DFT results

tetragonal Ge2W (I4/mmm)
functional: DFT-PBE
volume: 16 Å³/atom

cubic Ag3Sb (Pm-3m), at 20 GPa
functional: DFT (LDA)
volume: 16 Å³/atom
expt.: Ag3Sb (Pmm2) at ambient pressure: volume 18.93 Å³/atom (diffraction)

stannite Cu2S4SnZn, +2.4% biaxial strain in the (100) plane
functional: RPBE
volume: 22 Å³/atom
expt.: unstrained Cu2S4SnZn (I-4): volume 20.02 Å³/atom (293 K, diffraction)

rhombohedral AsFMo (R3m), +0.75% uniaxial strain along [1-100]
functional: DFT (LDA)
volume: 15 Å³/atom

orthorhombic Co7Fe (Fmmm), -2% biaxial strain in the (010) plane
functional: DFT-PBE
volume: 11 Å³/atom

Y3Sc2InN6 (Cm), +1% biaxial strain in the (001) plane
functional: DFT-PBEsol
volume: 13 Å³/atom

rhombohedral BiFeO3, at 1.5 GPa
functional: PBEsol+U
volume: 12 Å³/atom
expt.: BiFeO3 (R3c) at ambient pressure: volume 12.40 Å³/atom (10 K, diffraction)

WMoO6 (P4/mmm), at 5 GPa
functional: DFT-r2SCAN
volume: 13 Å³/atom

tetragonal RhY2Zn (P4/mmm), -3% biaxial strain in the (001) plane
functional: MACE-MPA-0 (machine-learned potential)
volume: 21 Å³/atom

monoclinic Ga4SSe2Te (Cm)
functional: rev-vdW-DF2
volume: 24 Å³/atom

trigonal NbSe2Te2W (P3m1)
functional: rev-vdW-DF2
volume: 24 Å³/atom

trigonal N3TiVZr (P3m1)
functional: DFT-PBE
volume: 10 Å³/atom

ScCl3 (P63/m)
functional: MACE-MPA-0 (machine-learned potential)
remark: doubtful: it relaxed to a cell whose proportions differ from the given one's by over 8%
volume: 35 Å³/atom
expt.: ScCl3 (R-3): volume 26.11 Å³/atom (293 K, diffraction)

Cd4S2SeTe (Cm), -3% biaxial strain in the (001) plane
functional: MS2
volume: 28 Å³/atom

Ag3VO4 (C2/c)
functional: DFT-PBE
volume: 15 Å³/atom
expt.: volume 14.58 Å³/atom (100 K, diffraction)

wurtzite-derived N2SiZn, +0.8% biaxial strain in the (010) plane
functional: DFT-PBEsol
volume: 10 Å³/atom